Calculated properties

## Zr2Si [I4/mcm], on the lattice of Zr2Ga
DFT (PBE) results
density of states N(E) averaged over approximately E_F ± 0.2 eV: 0.603 states/eV per atom

## monoclinic PtZrP2Br2 [No. 6]
rev-vdW-DF2 results
average volume per atom: 22.4 A^3/atom

## monoclinic GaAl2In2Y3N8 [No. 8]
DFT (PBEsol) results
remark: doubtful
hole eff. mass (directional harmonic avg.): 0.953 m₀

## hexagonal YMg [No. 187]
MEAM (force field) results
average volume per atom: 28.5 A^3/atom
lab value: YMg (Pm-3m): volume = 27.37 Å³/atom (diffraction)

## rhombohedral NbTaLiNaO6 [No. 146], +3% (11-20) biaxial strain
revPBE results
average volume per atom: 12.6 A^3/atom

## defect chalcopyrite CdAl2S4 [I-4], at 4 GPa
DFT (PBE) results
electron effective mass m*: 0.29 m₀

## VPtSSe3 [P3m1], -0.8% biaxial strain in the (0001) plane
DFT-LDA results
magnetic moment per atom: 0.19 μ_B/atom

## orthorhombic RuAsSb [No. 31]
DFT (PBEsol) results
remark: doubtful: the gap is so narrow that the bands may be crossed or inverted
calculated E_g (direct): 0.441 eV

## orthorhombic InScLuN3 [No. 44]
DFT (PBEsol) results
ρ: 8.502 g/cc
average nearest-neighbor distance: 2.270 Å
lattice constant a: 3.274 Å
cell parameter along the b axis: 4.625 Å
cell parameter along the c axis: 9.718 Å
average distance from the Lu site to its 6 nearest neighbors: 2.309 Å

## rock-salt RbI, under 1 GPa pressure
DFT (PBE) results
ρ: 3.657 g/cc
average nearest-neighbor distance: 3.640 Å
shortest Rb nearest-neighbor distance: 3.640 Å
lab value: RbI (NaCl type, Fm-3m) at ambient pressure: density = 3.55 g/cm³

## trigonal Al6Pt3Co [No. 156], +0.8% (0001) biaxial strain
EAM (force field) results
strain energy per atom: 0.870 meV/atom
average in-plane stress (tensile positive): 1.079 GPa

## trigonal In2Ti4BO [No. 164]
DFT (PBE) results
remark: doubtful: it includes the strain energy of another functional's geometry
formation energy: -0.85 eV per atom

## PtAu [P-6m2], +2.25% biaxial strain in the (0001) plane, other dimensions held
EAM (force field) results
strain energy per atom: 20.86 meV/atom
average in-plane stress (tensile positive): 8.400 GPa

## rhombohedral InCuTe2 [No. 160]
DFT (PBE) results
density of states N(E) averaged over approximately E_F ± 0.2 eV: 0.149 states/eV per atom

## rhombohedral AlLaO3 [No. 167]
r2SCAN meta-GGA results
remark: doubtful: it includes the strain energy of another functional's geometry
formation energy: -3.69 eV per atom
lab value: formation enthalpy = -1801.6 kJ/mol, or -3.7345 eV/atom (perovskite, 298 K)

## rhombohedral ordered Si0.5Sn0.5 [No. 160]
DFT-LDA results
average volume per atom: 25.9 A^3/atom